Calculations on trigonal Ge₂SbScTe₅ (space group P3m1, trigonal) ((0001) in-plane biaxial strain of +2%, no out-of-plane cell relaxation) with rev-vdW-DF2 yield a calculated bandgap of 0.4 eV.

In the lab, Ba2CaWO6 (I4/m) shows an optical gap of 3.6 eV (at room temperature, from the onset of optical absorption). With HSE06 hybrid DFT, we obtain for monoclinic barium calcium tungstate (Ba₂CaWO₆) (space group C2/m, monoclinic) a calculated bandgap of 4.4 eV.

Experimentally, unstrained NbTe2 (C2/m) has a band gap of 0 eV (a metal, no gap). Calculations on hexagonal niobium ditelluride (NbTe₂) (space group P6₃/mmc, hexagonal) (+1% biaxial strain parallel to (0001)) with r²SCAN+D3(BJ) yield a calculated bandgap of 0.0 eV.

With rev-vdW-DF2, we obtain for orthorhombic Au₃Zr (space group Pmmn, orthorhombic) a calculated bandgap of 0.0 eV.

Calculations on monoclinic Cu₂Se₂SnTe₂Zn (space group C2, monoclinic) (uniaxial [001] strain of +1.5%) with HSE06 hybrid DFT yield a calculated bandgap of 0.6 eV.

With DFT-LDA, we obtain for a sheet of ZrSnSe4 (-1% biaxial strain in its plane) a calculated bandgap of 0.0 eV.

With DFT-LDA, we obtain for orthorhombic CN₂Ta₃W (space group Imm2, orthorhombic) a calculated bandgap of 0.0 eV.

Calculations on monoclinic H₈N₂S₂Sn₄ (space group C2/c, monoclinic) with evGW0@PBEsol yield a calculated bandgap of 2.7 eV.

With optPBE-vdW, we obtain for trigonal Hg₃Mn₃S₄Te₂ (space group P3m1, trigonal) (fixed Zn₃Hg₃S₄Te₂ cell) a calculated bandgap of 0.0 eV.

Calculations on Ta3In2Te6 (space group R32) (on the lattice of Ta3In2Se6) with HSE06 hybrid DFT yield a calculated bandgap of 0.0 eV.

With HISS, we obtain for Sr2FeCuO4 (space group C2/m) (at 4.5 GPa) a calculated bandgap of 3.1 eV.

With B1WC, we obtain for Ag4HgGe2O7 (space group Cc) a calculated bandgap of 0.8 eV.